First-principles data

| compound | space group | system | method | remark | result | lab value |
|---|---|---|---|---|---|---|
| ilmenite silver antimonate | - | - | DFT-PBE | doubtful: the cell is unstable against strain in DFT | C11 176.2 GPa; C12 90.60 GPa; C13 50.22 GPa; C33 91.29 GPa; C44 -8.88 GPa | - |
| antifluorite lithium oxide | - | under biaxial strain of -1% in the (111) plane | LAK | - | V/N 7.8 Å3/atom | unstrained Li2O (Fm-3m): volume = 8.18 Å³/atom (diffraction) |
| epsilon-indium monoselenide | - | under biaxial strain of -0.8% in the (0001) plane | GW (G0W0 from PBE) | - | calculated lowest direct bandgap 1.008 eV | unstrained InSe (P-6m2): band gap = 1.31 eV (4 K, near-band-edge photoluminescence peak) |
| Sr2ZrTiO6 | Amm2 | - | DFT (r2SCAN) | - | calculated band gap E_g 3.18 eV | - |
| strontium oxide | P63/mmc | input structure: wurtzite (B4) | DFT (LDA) | - | crystal density 4.442 g/cm³; mean NN distance 2.427 angstrom; lattice parameter a 4.203 angstrom; c 5.064 angstrom; shortest Sr–X distance (X any atom) 2.427 angstrom | SrO (rock-salt, Fm-3m): density = 5.1 g/cm³ |
| GeBiInS4 | - | atomically thin sheet | DFT-PBEsol | doubtful: the gap is so narrow that the bands may be inverted | direction-averaged hole mass m_h (harmonic mean) 0.705 m_e | - |
| ordered Cd0.5Zn0.5Br2 | - | atomically thin sheet | DFT-PBEsol | - | CBM effective mass 0.34 m_e | - |
| SnHgSe2 | R-3m | - | DFT-PBEsol | - | E_form -0.28 eV per atom | - |
| BSb | - | sheet | DFT-PBE | - | lowest Γ-point phonon frequency excluding acoustic modes (imaginary reported as negative) 89.75 cm-1 | - |
| potassium cobalt fluoride | P4/mmm | -3% [100] uniaxial strain, lateral dimensions fixed | DFT-PBEsol | - | DOS within ~0.4 eV of E_F 0.667 states/eV per atom; largest local spin magnetic moment μ_spin 2.625 μ_B; strain energy E_s 6.005 meV per atom; applied uniaxial stress (σ > 0 for tension) -4.731 GPa | unstrained KCoF3 (P4/mmm): ordered moment = 3.33 μB (powder, for Co, neutron diffraction) |
| RhCu2 | I4/mmm | - | DFT-PBE | - | DOS within ~0.2 eV of E_F 1.068 states/eV per atom; Fermi velocity averaged over the Fermi surface 3.192 10⁵ m/s | - |
| EuCa2Ge3O9 | P-1 | - | PBE+U | - | E_form -2.73 eV per atom | - |
| YWFe6Co5 | Imm2 | - | DFT-PBE | - | E_form -0.03 eV per atom | - |
| Ga2AlAs3 | Imm2 | +0.8% uniaxial strain along [010] | GLLB-SC | - | direction-averaged hole mass m_h (harmonic mean) 0.149 m_e | - |
| ThZn2 | P6/mmm | - | PET-MAD-S 1.6 (machine-learned potential) | - | lowest Γ-point phonon frequency excluding acoustic modes (imaginary reported as negative) 98.12 cm-1 | - |
| aluminum nitride | - | under biaxial strain of -1.6% in the (0001) plane | SevenNet-l3i5 (machine-learned potential) | - | lowest Γ-point phonon frequency excluding acoustic modes (imaginary reported as negative) 230.5 cm-1 | - |
| Pt3Cd3Ga2 | Pmm2 | P = 4 GPa | DFT-PBEsol | - | V/N 16.1 Å3/atom | - |
| WMoS2Se2 | P-6m2 | +3% biaxial strain in the (0001) plane, other dimensions held | GFN1-xTB (tight binding) | doubtful: it relaxed to a cell whose proportions differ from the given one's by over 8% | lowest Γ-point phonon frequency excluding acoustic modes (imaginary reported as negative) 19.85 cm-1 | - |
| scheelite-type zirconium silicate | - | +2% biaxial strain parallel to (100), zero out-of-plane strain | rigid-ion Morse (force field) | - | strain energy E_s 14.13 meV per atom; mean in-plane stress (negative in compression) 10.67 GPa | - |
| Na5PF2 | P4/mmm | - | PBE+D3(BJ) | - | V/N 20.0 Å3/atom | - |
| Ag2ZnSiSe4 | C2 | C2 site ordering | DFT (LDA) | doubtful: it includes the strain energy of another functional's geometry | E_form -0.20 eV per atom | - |
| NbReS4 | - | atomically thin sheet | DFT (LDA) | doubtful: it includes the strain energy of another functional's geometry | E_form -1.05 eV per atom | - |
| Nb2ZrN3 | P2/m | - | DFT (r2SCAN) | - | V/N 11.2 Å3/atom | - |
| Ni2Cu2In3Sn | Pmm2 | - | DFT-PBE | - | V/N 17.5 Å3/atom | - |